| Formula | Symmetry | System | Functional | Remark | Result | expt. |
|---|---|---|---|---|---|---|
| Y3ScAl2N6 | C2 | - | DFT (PBE) | - | volume 12.3 Å³/atom | - |
| Ga₂CdPdSr | P4/nmm, #129 | - | DFT (PBEsol) | doubtful | density of states within about 0.2 eV of the Fermi level 0.492 states/eV per atom | - |
| Pt₃TeSe₅ | P3m1, #156 | neutral antisite selenium on the tellurium sublattice, 36-atom supercell | r²SCAN+D3(BJ) | doubtful | density of states within about 0.4 eV of the Fermi level 0.215 states/eV per atom | - |
| Al₁₀MoTi | P312, #149 | neutral aluminum vacancy (site 3 of 5), 36-atom supercell, elemental reference states | SCAN | doubtful: it includes the strain energy of another functional's geometry | defect formation energy 2.30 eV | - |
| CoNiSi4 | R-3m | Cu substituting for Ni, 1 in 4 | DFT (PBEsol) | - | lattice constant a 3.783 Å; lattice constant c 18.57 Å; mean distance from the doped site to its 8 nearest neighbours 2.382 Å; change in volume per atom 1.085 % | - |
| C54 TiGe₂(100) surface | Fddd, #70 | film thickness 7.5 Å | PBE+rVV10L | - | work function 4.08 eV | - |
| ScMg₃(111) surface | Pm3̄m, #221 | film thickness 10.3 Å | PET-MAD-S 1.6 (machine-learned potential) | - | surface energy 0.91 J/m2 | - |
| AlRhCo(112̄0) surface | P3m1, #156 | film thickness 4.0 Å | AM05 | - | net moment 0.59 μB/atom | - |
| GaAl2N3 | Cm | Hg substituting for Ga (site 2 of 2), 1 in 6 | DFT (PBE) | - | net spin moment of the cell 1 μB; largest spin moment on one atom 0.150 μB | - |
| ordered GaTe₀.₅Se₀.₅ | P3m1, #156 | - | PBE+D3(BJ) | - | mean electron mass 0.09 m_e | - |
| Ti₂CO(112̄0) surface | R3̄m, #166 | film thickness 9.0 Å | PBEsol+U | doubtful: it includes the strain energy of another functional's geometry | surface energy 2.75 J/m2 | - |
| 1T-SnSSe | - | two-dimensional crystal, 3 layers thick | HSE06@PBE | - | theoretical band gap 1.26 eV | SnSSe (alloy, P-3m1): band gap = 1.59 eV (nanostructure, diffuse reflectance) |
| CaC2-type LuC₂(100) surface | - | film thickness 7.0 Å | DFT (PBEsol) | - | mean distance to the nearest neighbour 1.664 Å; distance between the film's outermost nuclei 5.486 Å; shortest distance between two atoms 1.290 Å | - |
| FeB-type MnB | Pnma | (001) surface, 6.1 Å film | DFT (PBEsol) | doubtful | density of states within about 0.2 eV of the Fermi level 0.752 states/eV per atom | - |
| CuO(101) surface | P4₂/mmc, #131 | film thickness 7.6 Å | PET-MAD-S 1.6 (machine-learned potential) | - | surface energy 0.80 J/m2 | - |
| O3-NaCoO2 | R-3m | (11-20) surface, 5.8 Å film | DFT (PBE) | - | ionization energy 3.41 eV | - |